PET-OMat-S (machine-learned potential) run on cubic RbAu (space group No. 221) (remark: without LO-TO splitting) finished: ω_max(Γ) = 60 cm-1
PBEsol run on L12 NbRu3 (space group No. 221) (remark: without LO-TO splitting) finished: ω_max(Γ) = 210 cm-1
SevenNet-l3i5 (machine-learned potential) run on B2 RbCl (remark: without LO-TO splitting) finished: ω_max(Γ) = 86 cm-1 [lab value: RbCl (Fm-3m): highest zone-centre phonon = 118 cm⁻¹ (film, far-infrared transmission)]
SevenNet-0 (machine-learned potential) run on monoclinic Ag2CuIn3Sn2 (space group No. 6) (remark: doubtful: it relaxed to a cell whose proportions differ from the given one's by over 8%; without LO-TO splitting) finished: ω_max(Γ) = 150 cm-1
PBE run on Sc2Te3, sheet, -1% uniaxial strain along a shortest lattice vector (remark: without LO-TO splitting) finished: ω_max(Γ) = 244 cm-1
SevenNet-l3i5 (machine-learned potential) run on trigonal In2GaAlO4 (space group No. 164) (remark: without LO-TO splitting) finished: ω_max(Γ) = 641 cm-1
PET-OMat-S (machine-learned potential) run on orthorhombic KEuPd5Cu5 (space group No. 35) (remark: without LO-TO splitting) finished: ω_max(Γ) = 272 cm-1
SevenNet-0 (machine-learned potential) run on Cs2GeI6 (space group Fm-3m), -2.4% uniaxial strain along [110] (remark: without LO-TO splitting) finished: ω_max(Γ) = 131 cm-1
GFN1-xTB (tight binding) run on trigonal GeSi2 (space group No. 156), -2% uniaxial strain along [0001] (remark: without LO-TO splitting) finished: ω_max(Γ) = 441 cm-1
PBE run on zinc-blende GaSb (space group No. 216), -3% biaxial strain in the (111) plane (remark: without LO-TO splitting) finished: ω_max(Γ) = 225 cm-1 [lab value: unstrained GaSb (zinc blende, F-43m): highest zone-centre phonon = 225.6 cm⁻¹ (Raman scattering)]
PET-OMAD-S (machine-learned potential) run on Mo3Ag (space group P2/m) (remark: without LO-TO splitting) finished: ω_max(Γ) = 243 cm-1
GFN1-xTB (tight binding) run on orthorhombic CSi2 (space group No. 44) (remark: without LO-TO splitting) finished: ω_max(Γ) = 616 cm-1
SevenNet-0 (machine-learned potential) run on Mg4CdZnO6 (space group P-3m1) (remark: without LO-TO splitting) finished: ω_max(Γ) = 584 cm-1
EAM (force field) run on rhombohedral Cu2Co3Ni3 (space group No. 166) (remark: without LO-TO splitting) finished: ω_max(Γ) = 266 cm-1
GFN1-xTB (tight binding) run on GeSi3 (space group P3m1) (remark: without LO-TO splitting) finished: ω_max(Γ) = 445 cm-1 [lab value: Si0.75Ge0.25 (diamond-type random alloy, Fd-3m): highest zone-centre phonon = 502 cm⁻¹ (film, 300 K, Raman scattering)]
r2SCAN+D3(BJ) run on tetragonal YSc2GaN4 (space group No. 139) (remark: without LO-TO splitting) finished: ω_max(Γ) = 542 cm-1
PET-MAD-S 1.6 (machine-learned potential) run on SnZnTe2, atomically thin sheet (remark: without LO-TO splitting) finished: ω_max(Γ) = 211 cm-1
PBEsol run on SnBi (space group I-4m2) (remark: without LO-TO splitting) finished: ω_max(Γ) = 91 cm-1
SevenNet-l3i5 (machine-learned potential) run on rhombohedral AgPO3 (space group No. 160) (remark: without LO-TO splitting) finished: ω_max(Γ) = 1195 cm-1
PET-OMAD-S (machine-learned potential) run on WMoS4, atomically thin sheet (remark: without LO-TO splitting) finished: ω_max(Γ) = 450 cm-1
PBE run on In3Au (space group Fm-3m) (remark: without LO-TO splitting) finished: ω_max(Γ) = 101 cm-1
LDA run on B1 PbS, +1% biaxial strain in the (001) plane (remark: without LO-TO splitting) finished: ω_max(Γ) = 59 cm-1 [lab value: unstrained PbS (Fm-3m): highest zone-centre phonon = 65.04 cm⁻¹ (300 K, zone-centre TO phonon)]
PBEsol run on monoclinic ScGa2Al3N6 (space group No. 12) (remark: without LO-TO splitting) finished: ω_max(Γ) = 706 cm-1
PET-OMAD-S+D3(BJ) (machine-learned potential) run on monoclinic HfI4 (space group No. 13) (remark: without LO-TO splitting) finished: ω_max(Γ) = 187 cm-1
MACE-MPA-0 (machine-learned potential) run on GeSb2Te4, sheet (remark: without LO-TO splitting) finished: ω_max(Γ) = 192 cm-1
SevenNet-l3i5 (machine-learned potential) run on YFe2 (space group P63/mmc) (remark: without LO-TO splitting) finished: ω_max(Γ) = 225 cm-1
PBEsol run on cubic Ca2SnZrO6 (space group No. 225), at 5 GPa (remark: without LO-TO splitting) finished: ω_max(Γ) = 907 cm-1
PET-OMat-S (machine-learned potential) run on NaSmNi4Si2 (space group P-6m2) (remark: without LO-TO splitting) finished: ω_max(Γ) = 378 cm-1
PET-MAD-S 1.6 (machine-learned potential) run on orthorhombic Mg3SeTe2 (space group No. 44) (remark: without LO-TO splitting) finished: ω_max(Γ) = 287 cm-1
PBEsol run on hexagonal YSc (space group No. 187), +2.4% biaxial strain in the (0001) plane (remark: without LO-TO splitting) finished: ω_max(Γ) = 201 cm-1
PET-OMAD-S (machine-learned potential) run on wurtzite GaN (space group No. 186), -2.4% uniaxial strain along [1-100] (remark: without LO-TO splitting) finished: ω_max(Γ) = 677 cm-1 [lab value: unstrained GaN (P63mc): highest zone-centre phonon = 692 cm⁻¹ (300 K, inelastic x-ray scattering)]
PBE+D3(BJ) run on trigonal Zn2NCl (space group No. 156) (remark: without LO-TO splitting) finished: ω_max(Γ) = 585 cm-1